Computed values

GaS in R-3m | G0W0 with the Wannier-Mott model (from r²SCAN) (remark: estimated for the indirect exciton, with the direct one at 2.87 eV, and with the binding by the Wannier-Mott model) | theoretical optical band gap (G0W0-BSE): 2.79 eV [expt.: GaS (3-layer polytype, R-3m): band gap = 2.55 eV (film, room-temperature photoluminescence)]
indium aluminum antimonide (In2AlSb3) in I-4m2 | perturbation theory (r²SCAN) | electronic contribution to the dielectric constant as entered in AMSET: 12.8
Ti3ON in R3c | r2SCAN | ρ: 5.19 g/cm3 | formation energy ΔE_cp relative to the most competing phases: 51 meV atom⁻¹ | cohesive energy: 6.28 eV per atom | D(E_F): 0.58 per eV per atom
barium niobium oxide (Ba2NbO4) in I4/mmm | PBEsol | formation enthalpy: -2.86 eV per atom
VTiGeC in P6_3mc | r2SCAN | mean interband contribution to Im ε between 800 and 2500 nm: 32.9 | ⟨σ_abs⟩/V over the 700–1350 nm band for a small sphere in H₂O: 6.1 μm² per μm³ | ⟨σ_abs⟩/V over the 400–700 nm band for a small sphere in H₂O: 12.6 μm² per μm³
CsCl-type MnHg in Pm-3m | r2SCAN | formation enthalpy: 0.04 eV per atom [expt.: formation enthalpy = -1 kcal/mol]
tetradymite (Bi2Te2S) in R-3m | r²SCAN+rVV10 | κ_ph,a (300 K, r2SCAN BTE): 2.71 W/(m·K) | b-axis lattice thermal conductivity at 300 K from the Boltzmann transport equation with r2SCAN: 2.71 W/(m·K) | lattice thermal conductivity κ_L in the c direction at 300 K from the phonon BTE with the r2SCAN functional: 0.76 W/(m·K) | phonon mean free path at which the normalized cumulative κ_L reaches 0.5 (BTE with r2SCAN, T = 300 K): 32.7 nm | isotope-pure κ_ph at T = 300 K, averaged over directions (BTE, r2SCAN): 2.07 W/(m·K) | four-phonon contribution to the total scattering rate of heat-carrying phonons at 300 K (BTE, r2SCAN): 10.5 %
P2Te3O11 in P2_1/c | r²SCANh | static dielectric constant: 14.6
Mg3ZnGa3 in C2/m, (001) surface | PBEsol | surface energy γ: 0.86 J m⁻²
yttrium copper silicide (Y2Cu2Si3) in Cmcm | isotropic Eliashberg theory in r²SCAN | T_c from the isotropic Eliashberg equations using r2SCAN with any SOC correction applied: 0.0 K
MgZn2S3 in Cmc21, temperature: 300 | HSE06 | κ_L,c (300 K, BTE, HSE06): 16.72 W/(m·K)
ordered ZnSn0.5Ge0.5N2 in Pc | r2SCAN | ρ: 6.34 g/cm3 | formation energy ΔE_cp relative to the most competing phases: 5 meV atom⁻¹ | cohesive energy: 3.86 eV per atom
gold cadmium arsenide (Au4Cd10As) in R-3m, (0001) surface | r2SCAN | surface energy γ: 0.61 J m⁻²
intermetallic Th2Hg3Sn3 in Pmmm | the Boltzmann equation for a metal (r²SCAN, scaled by Ziman's formula, with PBEsol's spin-orbit correction) | phonon-limited resistivity at 77 K from the Ziman formula (r2SCAN, including any spin-orbit correction): 8.03 μΩ cm
Hg2GeS4 in I-42m | HSE06 | magnetization M: 0.00 μB/atom
intermetallic K3In4Bi4 in C2/m, (100) surface | r²SCAN+rVV10 | WF: 3.33 eV
NbGa3 in I4/mmm | r2SCAN | V/N: 15.7 Å^3/atom [expt.: volume = 15.65 Å³/atom (293 K, diffraction)]
zirconium indium nitride (Zr3InN) in Cmcm, spin-orbit: if heavy | r2SCAN | electrical resistivity due to phonon scattering at 300 K in the direction of highest conductivity (r²SCAN plus any spin-orbit coupling correction): 17.06 μΩ cm | maximum-to-minimum directional resistivity ratio from r2SCAN with any spin-orbit coupling correction: 5.38 | phonon-limited resistivity at 77 K from the Ziman formula (r2SCAN, including any spin-orbit correction): 4.67 μΩ cm | (1/ρ)(dρ/dT) of the phonon-limited resistivity at 300 K in r2SCAN with any SOC correction: 0.379 % per K | Drude relaxation time at 300 K (r2SCAN, with any spin-orbit correction): 11.6 fs | plasma energy ħω_p calculated with r2SCAN, including any SOC shift: 3.55 eV
monoclinic ScOF in P21/c, wavelength: 160, thickness: 2000, diameter: 50, bias: 3, gap: HSE06, bands: semilocal | HSE06, without spin-orbit coupling | theoretical photodiode band gap: 6.45 eV
gold indium oxide (AuInO2) in P6_3/mmc, (10-10) surface | r2SCAN | surface energy γ: 0.82 J m⁻²
lithium manganese nitride (LiMnN2) in I-42d, j: 1.2, double counting: fixed, bands: r2scan, kelvin: 600 | r²SCAN+DMFT at 600 K with J = 1.2 eV and a fixed double counting, paramagnetic, with an assumed rate for phonons | electrical resistivity ρ of the paramagnetic phase at 600 K from DMFT: 239 μΩ cm
CdZn3S4 in I-42m | r2SCAN | incompressibility: 73 GPa
TiV2N in P4/nmm | r2SCAN | V/N: 11.8 Å^3/atom
Mn6RhPt in P4/mmm | r2SCAN | ρ: 9.18 g/cm3 | formation energy ΔE_cp relative to the most competing phases: 9 meV atom⁻¹ | cohesive energy: 4.20 eV per atom | D(E_F): 0.39 per eV per atom